First-principles data

AlCuMg2Te4 [#121]
functional: DFT-HSE06
volume per atom: 30.6 Å³ per atom

MgV3Fe8 [R3m]
functional: DFT-r2SCAN
remark: doubtful
volume per atom: 12.9 Å³ per atom

Mo4Ta2C3 [#12], -0.8% biaxial strain in the (001) plane
functional: MACE-MPA-0 (machine-learned potential)
volume per atom: 12.8 Å³ per atom

Pd7Ta [#139], +1.5% biaxial strain in the (110) plane
functional: DFT-PBEsol
volume per atom: 15.1 Å³ per atom

Fe6PtNi [Fm-3m], +1.5% biaxial strain in the (110) plane
functional: MACE-MPA-0 (machine-learned potential)
volume per atom: 12.4 Å³ per atom

NiNO2F6 [Cmmm]
functional: r²SCAN+D3(BJ)
volume per atom: 11.3 Å³ per atom

ZnHgPb2Se4 [#47]
functional: DFT-PBEsol
volume per atom: 24.7 Å³ per atom

ZnCd4O5 [#160]
functional: DFT-PBEsol
volume per atom: 15.4 Å³ per atom

aluminum diboride [#191]
functional: rMS-RPBEl
volume per atom: 8.7 Å³ per atom

GaAu2Mg [#194], +0.5% biaxial strain in the (11-20) plane
functional: PET-OMat-S (machine-learned potential)
volume per atom: 18.8 Å³ per atom
measured: unstrained GaAu2Mg (P63/mmc): volume 17.91 Å³/atom (297 K, diffraction)

Cd5Ru6P [#71], at 10 GPa
functional: MACE-MPA-0 (machine-learned potential)
volume per atom: 15.5 Å³ per atom

Mg2PbSnSe4 [P2/m]
functional: DFT-r2SCAN
volume per atom: 24.5 Å³ per atom

AgAuCl6 [#149], at 1.5 GPa
functional: DFT-PBEsol
volume per atom: 21.8 Å³ per atom

SnCdBeO4 [#82]
functional: SevenNet-0+D3(BJ) (machine-learned potential)
volume per atom: 13.6 Å³ per atom

La2NAs [#123]
functional: DFT-PBEsol
volume per atom: 23.8 Å³ per atom

chalcopyrite AgAlSe2 [I-42d], -1% biaxial strain in the (001) plane
functional: SevenNet-l3i5 (machine-learned potential)
volume per atom: 25.2 Å³ per atom
measured: unstrained AgAlSe2 (I-42d): volume 23.83 Å³/atom (diffraction)